Simulation summary

| formula | space group | system | observed | theory | remark | result |
|---|---|---|---|---|---|---|
| C15 LaPt2 | Fd-3m, #227 | - | - | r²SCAN | - | electrical resistivity at 300 K 27.1 μΩ cm |
| zinc blende AlP | F-43m, #216 | [110]–[001] shear strain: +3.6% | unstrained AlP (F-43m): band gap = 2.45 eV (300 K) | GW (G0W0@LDA) | - | calculated band-gap energy 2.19 eV |
| Nb3In | Pm-3n, #223 | - | volume = 18.64 Å³/atom (diffraction) | PBEsol | - | V/N 18.2 Å³ per atom |
| ZnSe | F-43m, #216 | constrained to the ZnS lattice | unstrained ZnSe (phase not stated): band gap = 2.7 eV (300 K, direct; zincblende and wurtzite not distinguished) | HSE06@PBE | - | calculated band-gap energy 3.18 eV |
| B11 ZrAg | - | - | a = 3.468, c = 6.603 Å (diffraction) | PBEsol | - | theoretical density 8.530 g/cm³; ⟨d_NN⟩ 2.877 angstrom; unit cell dimension a 3.444 angstrom; c-axis length 6.535 angstrom; mean distance between the zirconium site and the 12 closest atoms 3.112 angstrom |
| Mg2PI | R-3m, #166 | - | - | PBEsol | - | V/N 23.1 Å³ per atom |
| δ′-LiAl3 | Pm-3m, #221 | - | - | PET-OMAD-S (machine-learned potential) | without LO-TO splitting | highest-frequency Γ mode without LO–TO splitting 365 1/cm |
| D022 TiAl3 | - | - | - | r²SCAN | doubtful | ħω_p,c 4.144 eV |
| wurtzite ZnS | P6_3mc, #186 | - | volume = 19.81 Å³/atom (diffraction) | CHGNet 0.3.0 (machine-learned potential) | - | V/N 20.3 Å³ per atom |
| sphalerite-type CdTe | - | +0.5% (001) biaxial strain | unstrained CdTe (F-43m): hole mass = 0.63 m_e | SCAN | - | hole effective mass m_h* harmonically averaged over directions 0.180 mₑ; strain energy 0.618 meV/atom; average in-plane stress (tensile positive) 0.196 GPa |
| Ru3Cu | P-6m2, #187 | - | - | PET-OMAD-S (machine-learned potential) | - | lowest optical phonon frequency at Γ (imaginary shown as negative) 111.0 1/cm |
| antifluorite Li2Te | Fm-3m | - | - | PBEsol | - | C44 21.25 GPa; VRH Poisson's ratio 0.219; longitudinal wave speed c_L in a polycrystal 3.863 km/s; v_t (polycrystal) 2.317 km/s; Debye characteristic temperature from elastic data 270.9 K |